Compound  Symmetry  System  Method  Calculated bandgap [eV]  experiment
(101̄0)-oriented trigonal AlPd₆La₂ surface  P3̄m1, no. 164  14.9-Å-thick slab  HSE12s  0.00  -
Nb2Cu  P4/nmm  -  DFT-HSE06  0.00  -
Pt2Te  P63/mmc  (0001) surface, 17.4 Å film  HISS  0.00  -
LaPdGe2  Cmcm  -  optB88-vdW  0.00  -
trigonal Ni₂PdCo  P3m1, no. 156  -  DFT-PBEsol  0.00  -
orthorhombic TiHfSi₂O₈  Imm2, no. 44  -  DFT-HSE06  3.70  -
(112̄0)-oriented trigonal Zn₃HgS₃Te surface  P3m1, no. 156  6.0-Å-thick slab  DFT-HSE06  2.57  -
La2Ni2Au  Cmmm  -  DFT-HSE06  0.00  -
CuKTe  -  (112̄0) slab, approximately 11 Å thick, indexed in the ordered unit cell, with Na on the outermost K sites  HISS  2.47  -
Al₂BP₃  -  (100) slab, thickness ≈ 7 Å, indices referred to the ordered cell  HISS  1.93  -
trigonal IrNaRb₂Cl₆  P3̄m1, no. 164  -  r2SCAN-L  2.28  -
(110)-oriented tetragonal Ag₅Zr₃ surface  P4/mmm, no. 123  7.1-Å-thick slab  DFT-HSE06  0.00  -
(101̄0)-oriented hexagonal SrTe surface  P6₃/mmc, no. 194  8.0-Å-thick slab  GW (G0W0 from r2SCAN)  4.06  bulk SrTe (Fm-3m): smallest direct gap 3.6 eV (optical spectroscopy)
cubic GaNiCoHf  F4̄3m, no. 216  -  DFT-HSE06  0.00  -
(110)-oriented cubic GaRh₂Mn surface  Fm3̄m, no. 225  6.3-Å-thick slab  DFT-HSE06  0.00  -
(100)-oriented marcasite FeS₂ surface  -  11.0-Å-thick slab  DFT-HSE06  0.00  -
orthorhombic Sc₂Lu₂CS₃  Cmmm, no. 65  -  DFT (LDA)  0.00  -
monoclinic HgPb₂O₂Cl₂  C2/m, no. 12  -  DD-r2SCANH  3.94  -
(101)-oriented tetragonal SnBa₄P surface  P4/mmm, no. 123  18.2-Å-thick slab  HISS+SOC  0.00  -
K2NiF4-type Ca2SiO4  I4/mmm  (100) surface, 3.6 Å film  DFT-HSE06  4.10  -
BaMg5Pt2  Immm  -  vdW-DF-C09  0.00  -
triclinic Al₂AuAgSTe₃  P1, no. 1  -  DFT-HSE06  1.59  -
trigonal Nb₃S₄  P3̄m1, no. 164  two-dimensional (2D) nanosheet, layer count 2  HSE03  0.00  bulk Nb3S4 (P63/m): band gap 0 eV (a metal, no gap)
W6Ni7  R-3m  (10-11) surface, 4.0 Å film  DFT-r2SCAN  0.00  -